Calculated properties

| compound | symmetry | case | theory | calculated band-gap energy [eV] | measured |
|---|---|---|---|---|---|
| cubic barium zirconate | - | -1% equibiaxial strain in (110) | GW (G0W0 from LDA) | 4.81 | unstrained BaZrO3 (perovskite, Pm-3m): band gap = 5.0 eV (powder, optical spectroscopy) |
| YF (yttrium monofluoride) | - | 2D sheet | DFT-LDA | 0.00 | - |
| PbSiCSn | Pmm2, No. 25 | uniaxial [010] strain of -2% | DFT-LDA | 0.00 | - |
| ZnF2 | Fm-3m | at 2.5 GPa | HSE | 5.95 | ZnF2 (P42/mnm) at ambient pressure: band gap = 7.0 eV |